Computed values

Sr2TiSnO6 in P4/mmm
functional: TPSS
calculated E_g^dir: 2.480 eV

Ba2AsTaO6 in P4/mmm
functional: MS2
electronic density of states near the Fermi level (within about 0.2 eV): 0.051 states/eV per atom

Ba2SnTiO6 in P4/mmm, +4.5% biaxial strain in the (001) plane
functional: PBE
remark: without LO-TO splitting
highest Γ-point phonon frequency: 719 1/cm

L12 Ni3Ge
functional: SCAN
remark: doubtful
electronic density of states near the Fermi level (within about 0.2 eV): 0.494 states/eV per atom

Hf4PtMg in C2/m
functional: TPSS
electronic density of states near the Fermi level (within about 0.2 eV): 0.653 states/eV per atom

NaCaSb in P4/nmm
functional: PBEsol
electron effective mass: 0.45 m_e

ZnTe2O5 in Pbcn
functional: r2SCAN
compression modulus: 71 GPa

GeSi5 in Imm2, under +3.6% shear between [100] and [001]
functional: GFN1-xTB (tight binding)
calculated E_g^dir: 0.784 eV

KCo2Hg9 in P6/mmm, -1% strain applied along the [1-100] axis
functional: PBE
volume: 25.1 Å³/atom

HfTi2NbN4 in P2/m, P = 4 GPa
functional: PBEsol
longest center-to-vertex distance in the Ti coordination polyhedron: 2.122 Å
relative volume variation: -1.292 %

monoclinic ZrO2 in P21/c
functional: HSE06@PBE
calculated E_g^dir: 5.630 eV
expt.: smallest direct gap 5.3 eV (monoclinic, electron energy loss spectroscopy)

RuCoCu4Al6 in P2/m, P = 3 GPa
functional: MACE-MPA-0 (machine-learned potential)
volume: 13.5 Å³/atom